crystal	space group	system	lab value	method	remark	result
tetragonal Ti4MnCu3	P4/mmm	-	-	DFT-r2SCAN	-	formation energy -0.1 eV/atom
rhombohedral KCN	R3m	-	-	HSE12	-	calculated band gap 7.3 eV
rhombohedral CsHgN3O6	R3	under biaxial strain of -4.5% in the (0001) plane	-	DFT-PBEsol	-	volume 15 Å³/atom
monoclinic InGa2NAsP	Cm	-	-	DFT (LDA)	doubtful: it includes the strain energy of another functional's geometry	energy relative to the Pm order with 67% unlike pairs 6.076 meV/atom
rhombohedral Cd6Ni	R-3	-	-	DFT (LDA)	-	density of states within about 0.2 eV of the Fermi level 0.330 states/eV per atom
gamma′-Ni3Al	-	under biaxial strain of +2% in the (001) plane, other dimensions fixed	-	EAM (force field)	-	energy relative to the unstrained cell 11.13 meV/atom; mean in-plane stress, positive in tension 7.813 GPa
orthorhombic Co4PdFe	Pmm2	-	-	DFT-PBEsol	-	formation energy 0.0 eV/atom
V5Ge3	P63/mcm	+2% uniaxial strain along [1-100]	unstrained V5Ge3 (P63/mcm): volume = 14.23 Å³/atom (diffraction)	DFT-r2SCAN	doubtful	volume 14 Å³/atom
tetragonal Ba2RuHgN	P4/mmm	-	-	GAM	-	formation energy -0.1 eV/atom
rhombohedral BiSb2Te4	R-3m	-	-	rev-vdW-DF2	doubtful	density of states within about 0.2 eV of the Fermi level 0.539 states/eV per atom
orthorhombic Cr3Al2B2	Cmmm	under biaxial strain of +2% in the (001) plane, other dimensions fixed	-	DFT-PBEsol	not the ground state	density of states within about 0.2 eV of the Fermi level 0.665 states/eV per atom; spin polarisation near the Fermi level -14.76 %; largest spin moment on one atom 2.173 μB; energy relative to the unstrained cell 11.48 meV/atom; mean in-plane stress, positive in tension 8.531 GPa
monoclinic Cd3ZnSe3Te	Pm	-	-	DFT-PBEsol	-	mean electron effective mass 0.06 m_e